Simulation summary

| compound | space group | case | expt. | functional | result |
|---|---|---|---|---|---|
| cubic TaFe | Pm-3m, no. 221 | (110)-oriented surface, 6.4 Å slab | - | LDA | surface energy 2.60 J/m2 |
| tetragonal AuCu2Zn | P4/mmm, no. 123 | substitutional Ga on the Zn site, substituted fraction x = 1/8 | - | PBEsol | density of states within about 0.4 eV of the Fermi level 0.310 states/eV per atom |
| YSiO | R-3m | (11-20) surface, 5.6 Å film | - | HISS | computed smallest direct gap 0.403 eV |
| orthorhombic BaNi2Ga2 | Cmcm, no. 63 | neutral vacancy on the Ba sublattice, relative to the pure elements, supercell of 30 atoms | - | r²SCAN | formation energy 3.31 eV |
| orthorhombic AgCu2PS4 | Pmn2_1, no. 31 | - | - | r²SCAN | computed widest gap near the Fermi level 1.523 eV; computed gap between filled and empty levels 1.523 eV |
| tetragonal VAgAl2 | P4/mmm, no. 123 | (110)-oriented surface, 7.8 Å slab | - | vdW-DF-C09 | work function 4.22 eV |
| triclinic Co2Ni5Pt3Cu6 | P1, no. 1 | - | - | PBEsol | volume 11.7 Å³/atom |
| ScS | P63/mmc | W substituting for Sc, 1 in 18 | - | LDA | density of states within about 0.4 eV of the Fermi level 0.600 states/eV per atom |
| orthorhombic Ba2Si | Pnma, no. 62 | - | a = 8.43, b = 5.4, c = 9.88 Å (diffraction, on the paper's own axes) | r²SCAN | lattice constant a 8.465 Å; lattice constant b 5.412 Å; lattice constant c 10.12 Å; density 4.338 g/cm³; mean distance to the nearest neighbour 3.337 Å; shortest distance between two atoms 3.323 Å |
| Zr2VS4Te2 | - | Cl substituting for Te (next to 2 V and 1 Zr) in a sheet, 1 in 6 | - | PBEsol | density of states within about 0.4 eV of the Fermi level 0.387 states/eV per atom; spin polarisation near the Fermi level 55.69 %; net spin moment of the cell 4.653 μB; largest spin moment on one atom 1.338 μB |
| tetragonal Ta5Mo4Ni | P4/mmm, no. 123 | (110)-oriented surface, 9.0 Å slab | - | HSE06 | density of states within about 0.2 eV of the Fermi level 0.548 states/eV per atom |
| cubic Sc6Ga2N | Fm-3m, no. 225 | (111)-oriented surface, 20.1 Å slab | - | r²SCAN+rVV10 | density of states within about 0.2 eV of the Fermi level 0.939 states/eV per atom |